Within GGA-PBEsol, tetragonal RaTe3 (P-421m) is found to have a change of the gap with temperature near 300 K at a fixed lattice of -0.489 meV/K, an electronic permittivity in PBEsol of 13.60, a static permittivity in PBEsol of 27.8 and a mean energy of the polar phonons in PBEsol of 11 meV. monoclinic NdTh2Sb3Te (Cc) was studied in r2SCAN+rVV10, where its volume equals 30.2 Å³ per atom. Within r²SCAN, MnTiN (P4/nmm) is found to have a volume of 11.1 Å³ per atom. Within r²SCAN, tetragonal Mn4Ge (I4/m) is found to have a volume of 14.2 Å³ per atom. hexagonal Nb4SiC3 (P63/mmc) was studied in PBEsol+DMFT at 600 K with a fixed double counting, paramagnetic, where its paramagnet's gap by DMFT equals 0.0 eV, its mass enhancement by DMFT equals 1.06, its electronic heat capacity coefficient γ by DMFT, per formula unit equals 9.3 mJ/(mol K²), its largest instantaneous local moment along one axis by DMFT equals 1.69 μB and its paramagnet's largest lasting local moment along one axis by DMFT equals 0.07 μB. monoclinic Bi2AlO5 (C2/c) was studied in r2SCAN+rVV10, where its formation energy equals -1.88 eV per atom. RbAg2F4 (P21/m) was studied in r²SCAN (remark: the magnetic order is undecided), where its magnetic moment equals 0.14 μB per atom. Within r2SCAN+rVV10, orthorhombic LaYMn2As2Te2 (Pmm2) is found to have a bulk modulus of 61 GPa. monoclinic MgW3O8 (C2/m) was studied in r2SCAN+U, where its largest atomic moment equals 0.91 μB, its magnetisation equals 0.34 T and its lead of parallel spins over the best other order equals 7 meV per magnetic atom. Within r2SCAN+rVV10, tetragonal ordered Sn0.5Ge0.5O2 (P-421m) is found to have a magnetic moment of 0.00 μB per atom. Within r²SCAN, hexagonal MnNiAs (P-62m) is found to have a density of 7.63 g/cm³, an energy above competing phases of 18 meV/atom, a cohesive energy of 3.98 eV/atom and a states at Fermi level of 0.37 per eV per atom. Within r²SCAN, Cu2RuO5 (P21/c) (remark: the magnetic order is undecided) is found to have a largest atomic moment of 0.76 μB, a magnetisation of 0.00 T and a size of the spin polarisation at Fermi level of 0.00 %. Within r²SCAN, monoclinic AgNbO3 (C2/m) is found to have a computed least direct gap of 2.10 eV. Experiment gives AgNbO3 (Pbcm) a band gap of 2.8 eV (polycrystal, UV-vis absorption). Within r²SCAN, tetragonal NiPd5In2 (I4mm) is found to have a volume of 15.5 Å³ per atom. orthorhombic ordered In0.5Ga1.5O3 (Pna21) was studied in r²SCAN, where its volume equals 11.1 Å³ per atom. Within a fit to the RPA's screening (on r2SCAN's bands), tetragonal Bi2O3 (P42) is found to have an inverse range of the screening of 1.17 Å⁻¹. Within r²SCAN, monoclinic Fe9Al13Ge2 (C2/m) is found to have a formation energy of -0.18 eV per atom. cubic LiNiGa2 (Fm-3m) was studied in r²SCAN, where its density equals 6.84 g/cm³, its cohesive energy equals 3.36 eV/atom and its states at Fermi level equals 0.23 per eV per atom. rhombohedral Zr2AgB3 (R-3m) (compare: mixture) was studied in RPBE, where its volume in RPBE equals 13.11 Å³ per atom and its formation energy in RPBE equals -0.736 eV per atom. Bi4TeS5 (P21/m) was studied in r2SCAN+rVV10, where its volume equals 27.5 Å³ per atom. Fe24BP11 (P-62m) was studied in r²SCAN, where its shear modulus equals 106 GPa and its Young's modulus equals 273 GPa. Within r²SCAN, rhombohedral Bi2Cu4S5 (R-3m) is found to have a magnetic moment of 0.00 μB per atom. Within r2SCAN+rVV10, monoclinic NaMgAlIrO6 (C2) is found to have a formation energy of -1.96 eV per atom. CuAl2SiTe6 (C2) was studied in r2SCAN+rVV10, where its volume equals 30.4 Å³ per atom. Within r2SCAN+rVV10, orthorhombic SmTaON2 (Pnma) is found to have a shear modulus of 130 GPa and a Young's modulus of 332 GPa. orthorhombic LaMgSi2 (Cmmm) was studied in derived from the RPA on the volume (on r2SCAN's orbitals), where its density by the RPA equals 4.28 g/cm³. cubic CaPtTe (F-43m) was studied in r2SCAN+rVV10, where its volume equals 24.0 Å³ per atom. rhombohedral ordered Ta0.6Nb0.4Ir3 (R-3m) was studied in r²SCAN, where its volume equals 14.8 Å³ per atom. triclinic Mg3MoN4 (P1) was studied in r²SCAN, where its density equals 4.56 g/cm³, its energy above competing phases equals 94 meV/atom and its cohesive energy equals 4.65 eV/atom. orthorhombic Cs2V2As2S (Cmmm) was studied in r2SCAN+rVV10, where its formation energy equals -0.70 eV per atom. L21 MnCo2As was studied in r²SCAN, where its bulk modulus equals 197 GPa. Within r²SCAN, trigonal NbAuSn2 (P3121) is found to have a volume of 21.1 Å³ per atom.